Computed values

As measured, Sr2RuO4 (I4/mmm) has a = 3.87, c = 12.74 Å. r2SCAN+D4 predicts that layered perovskite distrontium ruthenate has an a of 3.883 Å and a c-axis length of 12.661 Å.
As measured, Cd2SiO4 (Fddd) has a = 6.011 Å (single crystal, single-crystal X-ray diffraction, on the paper's own axes). LDA gives thenardite-type cadmium orthosilicate an a of 5.930 Å, a lattice constant b of 9.684 Å and a c-axis length of 11.702 Å.
GGA-PBEsol gives KEuPSe4 [P2_1/m, No. 11] a formation energy of -0.98 eV/atom.
PBE+D3 gives tetragonal Na3PS4 [P-421c] a formation energy of -0.96 eV/atom.
Measurements on LaGaO3 (Pnma) find a band gap of 4.4 eV (orthorhombic perovskite). QSGW with the vertex predicts that orthorhombic LaGaO3 [Pnma] (on the r2SCAN structure) has a theoretical electronic band gap of 6.91 eV.
In the lab, Mg4Nb2O9 (P-3c1) shows a static permittivity of 11 (corundum structure, microwave range). revPBE+D3 predicts that Mg4Nb2O9 [P-3c1] has a low-frequency dielectric constant of 13.7.
Experimentally, Cs3Bi2Br9 (P-3m1) has a band gap of 2.54 eV (undoped). G0W0@r2SCAN, plus r2SCAN's shift by spin-orbit coupling gives Cs3Bi2Br9 [P-3m1] (on the r2SCAN+rVV10 structure) a theoretical electronic band gap of 3.25 eV.
Experimentally, Er (P63/mmc) has an ordered moment of 9 μB (hcp, for Er, neutron diffraction). optB86b-vdW predicts that erbium [P6_3/mmc, No. 194] (remark: 4f moments left out) has a spin moment of erbium of 0.00 μB.
As measured, Ce15B8N25 (R-3c) has a = 14.5, c = 21.155 Å (diffraction). PBE+D3 predicts that Ce15B8N25 [R-3c, No. 167] has an a of 14.007 Å and a c-axis length of 20.723 Å.
r2SCAN with spin-orbit coupling gives strontium magnesium fluoride [P2_1, No. 4] (on the r2SCAN structure) a theoretical min. direct gap of 7.72 eV.
When IrS2 (Pnma) is measured, the optical gap is 0.9 eV (300 K, direct). r2SCAN with independent particles and HSE06's gap, where absorption reaches 1 per μm gives iridium disulfide [Pnma, No. 62] (on the r2SCAN structure) (remark: by direct transitions alone, 0.22 eV above the indirect gap) a theoretical optical bandgap (E_g^opt) of 1.35 eV.
Experimentally, WB (I41/amd) has a cohesive energy of 7.73 eV per atom (tetragonal, atomization energy from thermochemical data at 298 K). r²SCAN predicts that α-tungsten monoboride [I4_1/amd, No. 141] has a cohesive energy (E_c) of 7.45 eV/atom.
GGA-PBE gives Nb2CAs MAX phase [P6_3/mmc, No. 194] an aggregate shear modulus of 121 GPa, a Young's modulus (isotropic average) of 303 GPa, an isotropic Poisson ratio ν of 0.255, an elastic stiffness constant C11 of 330 GPa, an elastic stiffness constant C12 of 110 GPa and an elastic stiffness constant C13 of 160 GPa.
vdW-DF-cx gives potassium vanadium oxide (KV4O10) [Cmcm, No. 63] a formation energy of -2.44 eV/atom.
In the lab, Li2BeF4 (R-3) shows a = 13.19, c = 8.87 Å (H1_3 type). HSE predicts that FLiBe [R-3, No. 148] has an a of 13.325 Å and a c-axis length of 8.905 Å.
In the lab, K4Si23 (Pm-3n) shows a = 10.3 Å (single crystal). MS2 gives potassium silicide (K4Si23) [Pm-3n, No. 223] an a of 10.247 Å.
RPBE gives potassium triborate [P2_1/c, No. 14] an a of 9.846 Å, a lattice constant b of 6.798 Å, a c-axis length of 21.602 Å and a lattice angle β of 93.74 °.
HSEsol gives rock-salt VO [Fm-3m] (remark: in its own antiferromagnetic order) a total magnetic moment per atom of 0.00 μB/atom.
Experiment gives Zr2Ga (I4/mcm) a = 6.708, c = 5.437 Å (diffraction). r2SCAN+D4 gives the Zr-Ga compound Zr2Ga [I4/mcm, No. 140] an a of 6.685 Å and a c-axis length of 5.432 Å.
As measured, Ca3Cr2Si3O12 (Ia-3d) has a shear modulus of 92 GPa (uvarovite garnet), a C11 of 304 GPa (uvarovite, garnet, single crystal, 298 K) and a C12 of 91 GPa (uvarovite, garnet, single crystal, 298 K). vdW-DF2 gives uvarovite (Ca3Cr2Si3O12) an aggregate shear modulus of 84.8 GPa, a Young's modulus (isotropic average) of 212 GPa, an isotropic Poisson ratio ν of 0.248, an elastic stiffness constant C11 of 270 GPa, an elastic stiffness constant C12 of 74.6 GPa and an elastic stiffness constant C13 of 74.6 GPa.
In the lab, NaVSi2O6 (C2/c) shows a bulk modulus of 114.7 GPa (single crystal, single-crystal XRD in diamond-anvil cell to 11 GPa). vdW-DF2 predicts that NaVSi2O6 [C2/c] has a B_0 of 110 GPa.
r2SCAN+rVV10 predicts that Gd3Ga5O12 garnet has a spin moment of gadolinium of 6.88 μB.
When Cu (Fm-3m) is measured, the volume is 11.49 Å³/atom (180 K, diffraction). r2SCAN+D3 predicts that fcc copper has a mean atomic volume of 11.2 Å³ per atom.
In experiments on NaInSe2 (R-3m), the volume is 23.79 Å³/atom (diffraction). MS2 gives NaInSe2 [R-3m] a mean atomic volume of 23.8 Å³ per atom.